Simulation summary

O10Pm6 (space group C2/m) by HSE06 (remark: 4f levels left out) => calculated direct band gap 5.10 eV
GaMnO6Sr2 (space group Fm-3m) by r2SCAN => mass per unit volume 5.77 g cm⁻³, formation energy with respect to competing phases 89 meV atom⁻¹, atomization energy per atom 5.09 eV atom⁻¹, density of states at the Fermi level 0.44 per eV per atom
BaMnNO (space group P31) by r2SCAN+rVV10 => cell volume per atom 16.9 Å^3/atom
Na2TiGeO5 (space group P4/nmm) by PBE => magnetization M 0.00 μB/atom
C2Ti3 (space group C2/m) by r2SCAN => cell volume per atom 12.1 Å^3/atom
Te2TlY (space group P-3m1) by r2SCAN+rVV10 => mass per unit volume 6.56 g cm⁻³, atomization energy per atom 4.14 eV atom⁻¹; vs lab value: Te2TlY (α-NaFeO2 type, R-3m): density = 6.49 g/cm³ (X-ray density)
K2PdRuO6 (space group Imma) by r2SCAN => mass per unit volume 4.62 g cm⁻³, formation energy with respect to competing phases 139 meV atom⁻¹, atomization energy per atom 3.98 eV atom⁻¹, density of states at the Fermi level 0.28 per eV per atom
HfReC2 (space group P63/mmc) by PBE => cell volume per atom 11.2 Å^3/atom
Nb3Si4Zr2 (space group P21/c) by r2SCAN => mass per unit volume 6.34 g cm⁻³, formation energy with respect to competing phases -87 meV atom⁻¹, atomization energy per atom 6.41 eV atom⁻¹, density of states at the Fermi level 0.32 per eV per atom
beta-GaS (space group P63/mmc) by HSE06 => calculated direct band gap 2.72 eV; vs lab value: smallest direct gap = 2.8 eV (298 K, approximate one-photon absorption edge)
CuO8ScW2 (space group C2/c) by HSE06 => magnetization M 0.00 μB/atom
N2Na2Th (space group P-3m1) by r2SCAN => cell volume per atom 15.8 Å^3/atom
Br4CoNa2 (space group Cmmm) by r2SCAN+rVV10 => mass per unit volume 3.75 g cm⁻³, atomization energy per atom 3.12 eV atom⁻¹
K3O2Tl (space group P-4m2) by r2SCAN => mass per unit volume 4.41 g cm⁻³, formation energy with respect to competing phases 201 meV atom⁻¹, atomization energy per atom 2.68 eV atom⁻¹
Cs3F6Sc (space group Fm-3m) by PBE => calculated direct band gap 6.25 eV
Po3O4Te2 (space group R-3m) by r2SCAN+rVV10 => E_form -0.66 eV atom⁻¹
BaSbSc (space group P4/nmm) by r2SCAN => E_form -0.96 eV atom⁻¹
Cu2GaInTe4 (space group I-4) by r2SCAN => magnetization M 0.00 μB/atom
CaGeI4 (space group C2/m) by r2SCAN+rVV10 => cell volume per atom 37.9 Å^3/atom
GaNi2Tb (space group Pmma) by PBE => cell volume per atom 16.5 Å^3/atom
huntite-type B4Fe3LaO12 by r2SCAN => E_form -2.41 eV atom⁻¹
Pb2Rb2Se3 (space group R3) by HSE06 => calculated Eg 2.19 eV
Cd2CsLi3Te4 (space group I-4m2) by r2SCAN => magnetization M 0.00 μB/atom
BiLiSi2Sr5 (space group Pnma) by r2SCAN => E_form -0.60 eV atom⁻¹
MnO6Pb2Tc (space group P63mc) by r2SCAN+rVV10 => calculated direct band gap 1.56 eV
SnV3 (space group Cmcm) by r2SCAN => cell volume per atom 15.7 Å^3/atom; vs lab value: SnV3 (Pm-3n): volume = 15.23 Å³/atom (diffraction)
Hf9Re4Sn (space group P63/mmc) by r2SCAN => cell volume per atom 20.3 Å^3/atom
Cl3Er2 (space group C2/m) by vdW-DF3-opt2 (remark: 4f moments left out) => magnetization M 0.00 μB/atom
PPtSb (space group P213) by PBE => mass per unit volume 9.91 g cm⁻³, formation energy with respect to competing phases 77 meV atom⁻¹, atomization energy per atom 4.42 eV atom⁻¹
CoF3 (space group Cmmm) by HSE06 => E_form -2.22 eV atom⁻¹; vs lab value: CoF3 (trigonal, R-3c): formation enthalpy = -779 kJ/mol, or -2.02 eV/atom
NiSbZn (space group F-43m) by PBE => magnetization M 0.00 μB/atom
CrNaO4Sn (space group Pm) by r2SCAN => max. atomic moment 2.45 μ_B, magnetization 0.00 T, E(lowest non-FM order) − E(FM) -7 meV per magnetic atom